Simulation summary

crystal & space group & case & method & remark & result & measured \\
\hline
LaSO & Cmce & (110) surface, 5.4 Å film & HSE06@PBE & - & calculated band gap 3.24 eV & LaSO (Cmce): optical gap = 2.56 eV (the onset of absorption within the sulphur pairs, at an unstated temperature, by diffuse reflectance, on a powder) \\
trigonal Ge$_{4}$SiC & #156 & Al replacing Ge (site 4 of 4), 1 in 16 & DFT (LDA) & doubtful: it includes the strain energy of another functional's geometry & energy of substitution 0.37 eV & - \\
cubic SnSi$_{7}$ (tin silicide) & #215 & - & DFT-PBE & - & average volume per atom 22.1 A^3/atom & - \\
orthorhombic Ta$_{3}$CN$_{2}$ & #38 & (010) face, 13.7 Å film & WC & - & workfunction 4.27 eV & - \\